Computed values

Ni2 Ti3 in P-3m1 by DFT-PBEsol -> magnetic moment 0.37 μB per atom
AuAgLi2 in Fm-3m by DFT-PBEsol -> average volume per atom 14.6 Å3/atom
Li7 Zn1 in P-6m2 by DFT-PBEsol -> bulk elastic modulus 19 GPa
Li2PtIn in F-43m by DFT-PBEsol -> crystallographic density Dx 8.627 g/cc, average nearest-neighbor distance 2.725 angstrom, cell length a 6.294 angstrom, mean distance between the indium site and the 8 closest atoms 2.725 angstrom
Ga1 N2 Y1 in P3m1 by DFT-PBEsol -> effective mass of electrons 0.14 m0
Al2 As1 Ga1 P2 in P3m1, at the lattice parameters of InAl2P2As by rSCAN -> orientationally averaged effective hole mass (harmonic average) 0.217 m0
C1 Y2 in R-3m, biaxially strained by +4.5% in the (0001) plane by DFT-PBE -> average volume per atom 24.7 Å3/atom; vs experiment: unstrained C1 Y2 (R-3m): volume 22.71 Å³/atom (diffraction)
Ca4TeSe3 in Pm-3m by PET-OMAD-S (machine-learned potential) -> bulk elastic modulus 46 GPa
ZnTe in F-43m by DFT (LDA) -> average volume per atom 27.0 Å3/atom; vs experiment: volume 28.22 Å³/atom (diffraction)
YB6 in Pm-3m, +1.5% biaxial strain in the (001) plane by DFT-r2SCAN -> crystallographic density Dx 3.631 g/cc, average nearest-neighbor distance 1.842 angstrom, d_min(Y–first shell) 3.026 angstrom, longest Y–X distance (X = first-shell neighbor) 3.046 angstrom, (001) out-of-plane strain -0.182 %; vs experiment: unstrained YB6 (Pm-3m): density 3.71 g/cm³ (nominal MB6, borothermal reduction, pycnometry)
B2 IrAl by DFT-PBEsol (remark: doubtful) -> mean density of states in a window of roughly ±0.2 eV centred on EF 0.266 states/eV per atom, average Fermi velocity 4.583 10⁵ m/s
Au2 In1 Sb1 in P-6m2 by PET-MAD-S 1.6 (machine-learned potential) -> average volume per atom 22.6 Å3/atom
In2 Zn3 in R-3m by DFT-r2SCAN -> mean density of states in a window of roughly ±0.2 eV centred on EF 0.257 states/eV per atom, Drude plasma energy ħω_p averaged over directions 8.123 eV, bare in-plane plasma frequency ωp,ab 8.447 eV, unscreened plasma frequency along c 7.432 eV, ρ0λ averaged over transport directions 10.30 10⁻¹⁶ Ω m², resistivity–mean free path product in the basal plane 9.809 10⁻¹⁶ Ω m²
Al2 Co1 Cu1 in Fm-3m by DFT-PBE -> C44 110.5 GPa, Poisson's ratio (Hill) 0.313, polycrystalline longitudinal sound velocity 6.291 km/s, shear sound speed (polycrystalline) 3.280 km/s, Debye characteristic temperature from elastic data 472.0 K
Al3 N2 P1 in P3m1 by TPSS -> average volume per atom 13.3 Å3/atom
S1 Te1 Zn2 in R3m by DFT-PBEsol -> cell length a 4.044 angstrom, lattice parameter c 19.85 angstrom, crystallographic density Dx 5.146 g/cc, average nearest-neighbor distance 2.397 angstrom, d_min(Zn–first shell) 2.305 angstrom, longest Zn–X distance (X = first-shell neighbor) 2.625 angstrom
3C-SiC in F-43m, uniaxial [110] strain of -1% by DFT-PBE -> effective mass of electrons 0.29 m0; vs experiment: unstrained SiC (zincblende, F-43m): electron mass 0.31 m_e
CdMg2S3 in I-4m2 by DFT-PBEsol -> lowest optical-branch frequency at the BZ center (negative for an imaginary mode) 67.50 1/cm, ⟨ε∞⟩ 4.710, mean κ_lat (T = 300 K) 9.534 W m⁻¹ K⁻¹, κph(300 K) perpendicular to the c axis 11.33 W m⁻¹ K⁻¹, directionally averaged lattice thermal conductivity at room temperature without isotope scattering 9.810 W m⁻¹ K⁻¹, direction-averaged n(0) 2.170
wurtzite AlN, uniaxial [11-20] strain of -1.5% by DFT-PBEsol -> polycrystalline longitudinal sound velocity 10.60 km/s, shear sound speed (polycrystalline) 6.049 km/s, Debye characteristic temperature from elastic data 916.9 K; vs experiment: unstrained AlN (P63mc): longitudinal speed of sound 11.35 km/s, transverse speed of sound 6360 m/s; unstrained AlN (wurtzite, P63mc): Debye temperature 950 K (0 K, calorimetric)
MgZnTe2 in P-4m2, -0.5% biaxial strain in the (001) plane by DFT-PBEsol -> (001) out-of-plane strain 0.598 %
B32 LiGa, biaxially strained by -3% in the (001) plane by DFT-PBEsol (remark: doubtful) -> average volume per atom 14.1 Å3/atom; vs experiment: unstrained LiGa (Fd-3m): volume 14.67 Å³/atom (diffraction)
Al1 N2 Y1 in P3m1 by MACE-MPA-0 (machine-learned potential) -> bulk elastic modulus 125 GPa
zinc-blende GaAs, biaxially strained by -4.5% in the (111) plane by DFT-PBE -> E_strain 49.52 meV per atom, ⟨σ∥⟩ (tension positive) -7.864 GPa
rhombohedral Al4C3, biaxially strained by +1% in the (0001) plane by DFT-HSE06 -> calculated min. direct gap 2.906 eV